Formula; Symmetry; Case; measured; Functional; Remark; Result
scheelite-type BaWO4; I41/a; -; -; r²SCAN+rVV10; -; average volume per atom 16.6 A^3/atom
Y2O3 (yttrium(III) oxide); Ia-3; temperature: 300; thermal conductivity 12.8 W/(m K) (295 K), thermal conductivity 13.5 W/(m K) (approximate value); Boltzmann equation in PET-OMat, on a structure that the potential relaxed and DFT didn't; -; "wave-like tunneling fraction of κL at 300 K from the Boltzmann transport equation with a machine learning potential 9.00 %; relative weight of the four-phonon channel in the scattering of phonons that carry heat, from MLIP-based Boltzmann transport at 300 K 3.0 %; mean free path above which phonons carry half of the heat at 300 K (Boltzmann transport, machine-learned potential) 111.6 nm; MLIP lattice thermal conductivity in the a direction at 300 K from the phonon BTE 11.23 W/m-K; phononic thermal conductivity κph parallel to the crystallographic b axis at 300 K from the BTE with a machine learning potential (MLP) 11.23 W/m-K; MLIP-based BTE lattice thermal conductivity along c at 300 K 11.23 W/m-K"
perovskite ytterbium orthochromite; -; -; -; r²SCAN+U; -; formation enthalpy -3.00 eV/atom
Ni2SiO4; Fd-3m; -; -; Boltzmann equation in r²SCAN+U; without scattering by spins; "r2SCAN+U Boltzmann-transport phonon thermal conductivity anisotropy factor (highest/lowest direction) at T = 300 K 1.00; r2SCAN+U phonon thermal conductivity at 300 K in the direction of poorest heat conduction 28.49 W/m-K; average lattice thermal conductivity at 300 K from the Boltzmann transport equation with r2SCAN+U 28.49 W/m-K"
delafossite copper(I) aluminate; R-3m; -; -; Meep, on r²SCAN+U with the gap of HSE06; -; "wire-grid extinction ratio (ER) at λ = 193 nm 14.7 dB; TM transmittance of the wire-grid polarizer at 193 nm 25 %"
MoTlF4; C2/c; -; -; DFT-HSE06; -; "birefringence Δn (λ = 193 nm, HSE06 bands) 0.389; index of refraction at λ = 193 nm (HSE06) 2.01"
ZnCdMg2S4; I-42m; -; -; r²SCAN+rVV10; -; average volume per atom 22.2 A^3/atom
Sc5Sb4S; I4/m; spin-orbit: if heavy; -; the bands' velocities (r²SCAN, with PBEsol's spin-orbit correction); -; r2SCAN plasma frequency 3.09 eV
In3GaO6; Ia-3; -; -; DFT-r2SCAN; -; "high-frequency dielectric constant 4.28; lowest optical phonon frequency at Γ 109 cm^-1; maximum zone-center phonon frequency with LO-TO splitting 641 cm^-1"
YTe5; Cmcm; (021) slab; -; r²SCAN+D4; -; E_vac − EF 4.87 eV
WZrLi2O6; R3; -; -; DFT-r2SCAN; -; "high-frequency dielectric constant 4.76; lowest optical phonon frequency at Γ 155 cm^-1; maximum zone-center phonon frequency with LO-TO splitting 900 cm^-1; average frequency of the IR-active modes 193 cm^-1"
GaNiLu; Pnma; -; -; r²SCAN+rVV10; -; "modulus of rigidity 38 GPa; E-modulus 102 GPa"
Ta2AlO6; P21/c; temperature: 300; -; DFT-r2SCAN; -; "highest directional κL at 300 K (r2SCAN) 8.93 W/m-K; isotropic average of the lattice thermal conductivity tensor at 300 K without isotopic disorder (phonon Boltzmann equation, r2SCAN meta-GGA) 8.70 W/m-K; 4-phonon to total scattering rate ratio for heat-carrying modes (phonon BTE, r2SCAN, 300 K) 4.8 %; Λ50 at 300 K (phonon BTE, r2SCAN) 51.0 nm; aa component of the lattice thermal conductivity tensor at 300 K (BTE with r2SCAN force constants) 8.51 W/m-K; lattice thermal cond. κ_latt ∥ b (T = 300 K, r2SCAN, Boltzmann eq.) 8.93 W/m-K"
Ga4AsP3; P-43m; -; -; r²SCAN, at 300 K with vibrations; -; r2SCAN volume at 300 K including vibrational effects 21.00 A^3/atom
Sn3Se4; R-3m; -; -; DFT-r2SCAN; -; formation enthalpy -0.40 eV/atom
PS2; P21; (12-1) slab; -; r²SCAN+rVV10; -; surface energy per unit area 0.20 J m⁻²
Ni2SrF6; P-31m; -; -; HSE06 with independent particles, at long wavelengths; -; "HSE06 independent-particle birefringence in the long-wavelength limit 0.007; static refractive index (HSE06, independent-particle approximation) 1.46"
AlGaZnS4; I-4; -; -; r²SCAN+rVV10; -; r2SCAN-BTE phonon thermal conductivity at 300 K, maximised over all directions 15.06 W/m-K
Bi2CoMnO6; C2/c; -; -; r²SCAN+U; -; K0 131 GPa
CdMgGe2P4; I-4; -; -; DFT-r2SCAN; -; formation enthalpy -0.29 eV/atom
ZnMgO2; Pna21; temperature: 300; -; DFT-r2SCAN; -; "r2SCAN-BTE phonon thermal conductivity at 300 K, maximised over all directions 27.99 W/m-K; isotropic average of the lattice thermal conductivity tensor at 300 K without isotopic disorder (phonon Boltzmann equation, r2SCAN meta-GGA) 26.99 W/m-K; 4-phonon to total scattering rate ratio for heat-carrying modes (phonon BTE, r2SCAN, 300 K) 5.6 %; Λ50 at 300 K (phonon BTE, r2SCAN) 159.4 nm; aa component of the lattice thermal conductivity tensor at 300 K (BTE with r2SCAN force constants) 24.29 W/m-K; lattice thermal cond. κ_latt ∥ b (T = 300 K, r2SCAN, Boltzmann eq.) 24.40 W/m-K"
FeMnLaSi2; P4/nmm; double counting: fixed, bands: r2scan, kelvin: 600, wavelength: 5000; -; r²SCAN+DMFT at 600 K with a fixed double counting; -; "energy gap of the paramagnetic phase in the DMFT optical-response calculation 0.0 eV; DMFT reflectance at 5000 nm 79 %; DMFT absorption coefficient at 5000 nm 21.5 per μm; DMFT optical spectral weight below 0.5 eV relative to band theory 66 %; DMFT solar absorptance of a flat surface 49.4 %; visible light transmittance of a 10 nm metal film (DMFT) 31 %"
chalcopyrite copper aluminium disulphide; I-42d; -; -; DFT-r2SCAN; -; "aa component of the lattice thermal conductivity tensor at 300 K (BTE with r2SCAN force constants) 7.10 W/m-K; lattice thermal cond. κ_latt ∥ b (T = 300 K, r2SCAN, Boltzmann eq.) 7.10 W/m-K; lattice thermal conductivity along [001] at 300 K obtained by solving the BTE with r2SCAN force constants 6.87 W/m-K; Λ50 at 300 K (phonon BTE, r2SCAN) 310.7 nm; isotropic average of the lattice thermal conductivity tensor at 300 K without isotopic disorder (phonon Boltzmann equation, r2SCAN meta-GGA) 7.05 W/m-K; 4-phonon to total scattering rate ratio for heat-carrying modes (phonon BTE, r2SCAN, 300 K) 14.8 %"
MoSi2-type Hf2Cu; I4/mmm; -; -; DFT-r2SCAN; -; net spin moment 0.00 μB/atom
ScSe2; C2/m; -; -; DFT-r2SCAN; -; formation enthalpy -1.58 eV/atom
Sr11In3Ga4; Fm-3m; -; -; DFT-PBEsol; -; formation enthalpy -0.37 eV/atom
Zr2YN3; P-3m1; spin-orbit: if heavy; -; DFT-r2SCAN; -; r2SCAN resistivity of a square wire of width 8 nm at 300 K, including any spin-orbit correction 29.6 uOhm cm
Cu2ZnSiTe2Se2; C2; temperature: 300; -; Boltzmann equation in r²SCAN; -; "isotropic average of the lattice thermal conductivity at 300 K at the r2SCAN level 3.8 W/m-K; lowest directional κL at 300 K (r2SCAN, phonon BTE) 3.32 W/m-K; lattice thermal conductivity anisotropy ratio κ_max/κ_min at 300 K (BTE, r2SCAN) 1.30; mean phonon Γ/ω at 300 K (r2SCAN BTE) 2.81 %; ratio of coherence conductivity κc to total lattice thermal conductivity κL at 300 K (BTE with the r2SCAN functional) 2.94 %"
Zn4KSbO7; P63mc; -; -; DFT-HSE06; -; "calculated minimum vertical gap between the valence and conduction bands 2.88 eV; calculated band gap including spin-orbit coupling 2.88 eV"
CaFeO4; P2/c; -; -; DFT-HSE06; -; calculated minimum vertical gap between the valence and conduction bands 2.28 eV
In4AsP3; Amm2; -; -; strained cells' stresses (r²SCAN+rVV10); -; longitudinal elastic constant cl (input to AMSET) 111 GPa
ZrSc2N3; P-3m1; spin-orbit: if heavy; -; DFT-r2SCAN; -; "ω_log (r2SCAN, with any SOC correction) 40.9 meV; intrinsic London penetration depth from r²SCAN, with any correction for spin-orbit coupling 47 nm; clean-limit coherence length (r2SCAN, with any SOC correction) 1411 nm; λ⟨ω²⟩ (r2SCAN, with any SOC correction) 857 meV²; depairing current density Jd of the defect-free crystal 3.2 MA/cm²"